With DFT (r2SCAN), we obtain for Pt3 Ti1 [I4/mmm, No. 139] a density of states within about 0.2 eV of the Fermi level of 0.538 states/eV per atom and a mean Fermi velocity of 3.654 10⁵ m/s.
Calculations on Se3 Sn4 Te5 [P3m1, No. 156] with HSE06+D3(BJ) yield a calculated band gap of 0.0 eV.
With PET-MAD-S 1.6 (machine-learned potential), we obtain for Al2 V1 Zr1 [I4/mmm, No. 139] a shear modulus (Hill average) of 35.20 GPa, a Young's modulus (Hill average) of 96.48 GPa, an elastic constant C11 of 142.9 GPa, an elastic constant C12 of 137.0 GPa, an elastic constant C13 of 89.36 GPa and an elastic constant C33 of 198.4 GPa.
Calculations on Cl2 Pt1 S2 [C2/m, No. 12] (+2.4% uniaxial strain along [010], other dimensions held) with vdW-DF3-opt2 (remark: without LO-TO splitting) yield a highest zone-center phonon of 423 cm-1.
With DFT (r2SCAN), we obtain for Pt2CuZn [Pmmm] a lattice constant a of 2.815 Å, a lattice constant b of 3.485 Å, a lattice constant c of 5.624 Å, a density of 15.62 g/cm³ and a mean distance to the nearest neighbour of 2.642 Å.
Calculations on C1 Ga2 Ni2 Y1 [P4/mmm, No. 123] with r2SCAN+rVV10 (remark: doubtful: it includes the strain energy of another functional's geometry) yield a formation energy of -0.4 eV/atom.
Calculations on Ga1 Si3 Y4 [Cm, No. 8] with hybrid DFT (HSE06) yield a density of states within about 0.2 eV of the Fermi level of 0.454 states/eV per atom.
With DFT (LDA), we obtain for C5H3ClN2O2 [P1, No. 1] (at 4 GPa) a calculated band gap of 1.9 eV.
With AFQMC, we obtain for LiBaOH [P4/nmm] a cohesive energy of 3.829 eV/atom.
Calculations on Al4 As1 S3 [I4/mmm, No. 139] with DFT (r2SCAN) yield a volume of 17 Å³/atom.
With rVV10, we obtain for Cr2 S6 Ta1 [C2/m, No. 12] a bulk modulus of 45 GPa.
Calculations on Ag2 Ba1 Ga2 Sr1 [P-3m1, No. 164] with SCAN+rVV10 yield a density of states within about 0.2 eV of the Fermi level of 0.822 states/eV per atom.
Calculations on Al1 Ga3 S4 Se1 Te1 [Cm, No. 8] with BEEF-vdW (remark: doubtful: it includes the strain energy of another functional's geometry) yield a formation energy of -0.7 eV/atom.
With DFT-PBEsol, we obtain for Hg5 Mg1 Se4 Te2 [P3m1, No. 156] (on the lattice of MgCd5Se4Te2) a lowest optical phonon at the zone centre (negative if imaginary) of 13.88 cm⁻¹.
Calculations on Ru6Zn2Si3Ge [I4mm] with vdW-DF-cx (remark: doubtful: it includes the strain energy of another functional's geometry) yield a formation energy of -0.4 eV/atom.
With DFT (r2SCAN), we obtain for Br3 Cl3 Li5 Na1 [P1, No. 1] a highest zone-centre vibration of the computed cell of 368.2 cm⁻¹ and an energy of mixing from Li2ClBr and Na2ClBr in the P-4m2 structure of 4.894 meV/atom.
With r2SCAN+D3(BJ), we obtain for In2 S1 Sb2 Se1 Te4 [Cm, No. 8] a density of 6.058 g/cm³, a mean distance to the nearest neighbour of 2.793 Å, a lattice constant a of 19.99 Å, a lattice constant b of 4.120 Å, a lattice constant c of 7.325 Å and a β of the conventional cell of 95.91 °.
With DFT (r2SCAN), we obtain for Cl5 Ga1 Na4 [C2/m, No. 12] a volume of 23 Å³/atom.
With DFT (r2SCAN), we obtain for Ir1 Li1 S2 [R-3m, No. 166] a lattice constant a of 3.602 Å, a lattice constant c of 17.21 Å, a density of 6.785 g/cm³ and a mean distance to the nearest neighbour of 2.465 Å.
With hybrid DFT (HSE06), we obtain for Na3 S3 Se1 V1 [R3m, No. 160] (on the lattice of Ag3VS3Se) a lowest optical phonon at the zone centre (negative if imaginary) of -98.20 cm⁻¹.
With DFT (r2SCAN), we obtain for Ra1 S2 [C2/c, No. 15] (-1.6% biaxial strain in the (001) plane) a volume of 32 Å³/atom.
Calculations on Ge2 Mg1 Pt1 Sr1 [I-4m2, No. 119] with HSE12 (remark: without LO-TO splitting) yield a highest zone-center phonon of 290 cm-1.
Calculations on CuAu-I ordered InGaAs2 (+3% uniaxial strain along [001]) with DFT-PBEsol yield a lowest optical phonon at the zone centre (negative if imaginary) of 59.23 cm⁻¹, a mean lattice thermal conductivity at 300 K of 17.31 W/(m K), a lattice thermal conductivity across the c axis at 300 K of 17.45 W/(m K), a lattice thermal conductivity along the c axis at 300 K of 17.03 W/(m K) and a mean lattice thermal conductivity at 300 K with a single isotope of each element of 17.39 W/(m K). Experiment gives unstrained In0.5Ga0.5As (alloy, F-43m) a thermal conductivity of 0.05 W/(cm K), or 5 W/(m K) (polycrystal, lattice part, minimum of the alloy series).
Calculations on MoO3 (molybdenum trioxide) [Pnna, No. 52] with hybrid DFT (HSE06) yield a volume of 14 Å³/atom. In experiments on MoO3 (Pnma), the volume is 12.69 Å³/atom (diffraction).